tetragonal ordered ZnS₀.₅Se₀.₅ in P4/mmm, tetragonal, at 2 GPa by PET-MAD-S 1.6 (machine-learned potential) → cell volume per atom 17.1 Å^3/atom
orthorhombic Bi₂PbSnO₆ in Pmm2, orthorhombic by PBEsol → cell volume per atom 16.7 Å^3/atom
trigonal CoRu₂Si₆ in P3̄m1, trigonal by PBEsol → cell volume per atom 14.0 Å^3/atom
trigonal YCuTe₂ in P3m1, trigonal, -1.2% biaxial strain in the (10-10) plane by PET-MAD-S 1.6+D3(BJ) (machine-learned potential) → cell volume per atom 27.2 Å^3/atom
A15 Ti3Hg in Pm-3n by rVV10 → cell volume per atom 17.8 Å^3/atom [lab value: volume 17.44 Å³/atom (diffraction)]
eta-Hf₃N₂, +1% biaxial strain in the (0001) plane by PBEsol → cell volume per atom 13.8 Å^3/atom
trigonal BaCd₂P₂ in P3̄m1, trigonal, -0.8% biaxial strain in the (0001) plane by PBE+D3(BJ) → cell volume per atom 25.2 Å^3/atom
orthorhombic TaWMo in Fmm2, orthorhombic, -3% biaxial strain in the (001) plane by EAM (force field) → cell volume per atom 15.8 Å^3/atom